DFT results

GdAsO4 in I41/amd
functional: HSE06
volume: 13.6 Å³ per atom

tetragonal V2Ga in I4/mmm, No. 139
functional: AM05
volume: 13.4 Å³ per atom

monoclinic CsRbLi2Mg2O4 in Cm, No. 8
functional: r2SCAN
volume: 14.6 Å³ per atom

triclinic MgGaAlS2Te2 in P1, No. 1
functional: r2SCAN
volume: 27.4 Å³ per atom

monoclinic ZrTiMo2Si4 in Pm, No. 6
functional: r2SCAN
volume: 15.1 Å³ per atom

L21 VRu2Si, at 10 GPa
functional: r2SCAN
remark: not the ground state
volume: 12.4 Å³ per atom

cubic SrTiO3
functional: HSEsol
volume: 11.5 Å³ per atom
experiment: volume = 11.91 Å³/atom (diffraction)

trigonal In4GaAlP6 in P3m1, No. 156
functional: r2SCAN
volume: 23.9 Å³ per atom